Computed values

CdSb-type zinc monoarsenide | SCAN | a 5.656 angstrom | b 7.200 angstrom | c 7.534 angstrom; vs experimental value: a = 5.679, b = 7.277, c = 7.559 Å (powder, X-ray diffraction, on the paper's own axes)
half-Heusler PtSnTi (F-43m, no. 216) | BLYP | a 6.323 angstrom; vs experimental value: a = 6.16 Å (diffraction)
chiolite (Al3F14Na5) | AM05 | a 7.097 angstrom | c 10.541 angstrom; vs experimental value: a = 7.02, c = 10.38 Å (K7_5)
cubic zinc selenide | vdW-DF2 | a 5.895 angstrom; vs experimental value: a = 5.653 Å (diamond-like)
B2 GaRh (Pm-3m, no. 221) | PBE0 | a 2.999 angstrom; vs experimental value: a = 3.01 Å (CsCl type)
cubic Ag7AsS6 (P2_13, no. 198) | r2SCAN | a 10.515 angstrom; vs experimental value: a = 10.475 Å (diffraction)
Cs3Nb2AsSe11 (Cc) | r²SCAN+rVV10 | a 15.275 angstrom | b 13.748 angstrom | c 10.223 angstrom | β angle 98.51 °
orthorhombic Bi2Ca (Cmcm, no. 63) | vdW-DF-cx | a 4.722 angstrom | b 16.900 angstrom | c 4.508 angstrom; vs experimental value: a = 4.696, b = 17.081, c = 4.611 Å (orthorhombic ZrSi2 type, 300 K, powder XRD, on the paper's own axes)
tetragonal tetraberyllium boride (P4/nmm, no. 129) | r²SCAN0 | a 3.339 angstrom | c 7.011 angstrom; vs experimental value: a = 3.365, c = 7.05 Å (tetragonal)
pyrochlore lanthanum zirconate | vdW-DF2 | a 11.038 angstrom; vs experimental value: a = 10.802 Å (cubic pyrochlore, 300 K, powder XRD)
La5Ge3 (P63/mcm) | vdW-DF-cx | a 8.933 angstrom | c 6.756 angstrom; vs experimental value: a = 8.941, c = 6.878 Å
orthorhombic potassium cyanide (Pmmn, no. 59) | BEEF-vdW | a 4.282 angstrom | b 6.269 angstrom | c 5.383 angstrom; vs experimental value: a = 4.187 Å (45 K, time-of-flight neutron powder diffraction, on the paper's own axes)